At the PBE level, AlInN2 (Cm) shows a V/N of 13.1 Å³/atom. At the MACE-MPA-0 (machine-learned potential) level, In2Ga2P3As (Amm2) shows a V/N of 24.4 Å³/atom. At the MACE-MPA-0 (machine-learned potential) level, Nb3Cd (Pm-3n) shows a V/N of 18.5 Å³/atom. At the MACE-MPA-0 (machine-learned potential) level, tetragonal TiAu<sub>2</sub> (#139) shows a V/N of 17.2 Å³/atom. As measured, it has a volume of 16.74 Å³/atom (diffraction). At the PET-OMat-S (machine-learned potential) level, orthorhombic ordered Hf<sub>0.75</sub>Ti<sub>0.25</sub> (#44) shows a V/N of 21.3 Å³/atom. According to MACE-MPA-0 (machine-learned potential), In2NAs (P3m1) has a V/N of 21.9 Å³/atom. According to PET-OMat-S (machine-learned potential), rhombohedral Na<sub>3</sub>LiBr<sub>3</sub>Cl (#160) has a V/N of 31.9 Å³/atom. According to PBE, tetragonal ZnCdCu<sub>2</sub>F<sub>8</sub> (#97) has a V/N of 12.0 Å³/atom. According to PBE, monoclinic Na<sub>6</sub>BiSbO<sub>8</sub> (#3) has a V/N of 13.2 Å³/atom. At the r2SCAN+D3(BJ) level, δ′-NbN (P63/mmc) shows a V/N of 10.5 Å³/atom. Experiment gives it a volume of 10.55 Å³/atom (diffraction). According to PBEsol, cubic ordered AlSb<sub>0.25</sub>As<sub>0.75</sub> (#215) has a V/N of 24.4 Å³/atom. At the r2SCAN level, Lu2Co5RuB4 (Cmmm) shows a V/N of 10.9 Å³/atom.